{"compound": "rhombohedral SbI3", "space_group": "R-3", "method": "PET-OMat-S+D3(BJ) (machine-learned potential)", "volume per atom [Å3/atom]": 40.4, "experiment": "volume = 42.20 Å³/atom (diffraction)"}
{"compound": "tetragonal B2Te5", "space_group": "I4/m, #87", "system": "(100) face, slab thickness = 11.5 Å", "method": "HSE06", "ionization energy [eV]": 5.55}
{"compound": "trigonal Si3Ge2Sn", "space_group": "P3m1, #156", "system": "(11-20) face, 8.1-Å-thick slab passivated with hydrogen", "method": "PBEsol", "ionization energy [eV]": 4.59}
{"compound": "monoclinic ordered K2NaAlAs1.5P0.5", "space_group": "Cm, #8", "method": "PET-OMat-S (machine-learned potential)", "formation energy per atom [eV atom⁻¹]": -0.57}
{"compound": "trigonal ordered GeS1.75Se0.25", "space_group": "P3m1, #156", "method": "PBE+D3(BJ)", "formation energy per atom [eV atom⁻¹]": -0.34}
{"compound": "InGaSe2", "space_group": "P-6m2", "system": "Sn substituting for Ga, 1 in 8", "method": "PBE+D3(BJ)", "computed occupied-unoccupied gap [eV]": 0.000}
{"compound": "zincblende MgSe", "system": "Al replacing Mg (Al_Mg), doped with 6.25% aluminum", "method": "LDA", "computed widest band gap in the vicinity of the Fermi level [eV]": 2.145, "computed occupied-unoccupied gap [eV]": 0.000, "experiment": "undoped MgSe (zinc blende, F-43m): band gap = 4.05 eV (300 K)"}
{"compound": "monoclinic TiVO4", "space_group": "P21/m, #11", "method": "PBE", "magnetic moment per atom [μB per atom]": 0.17}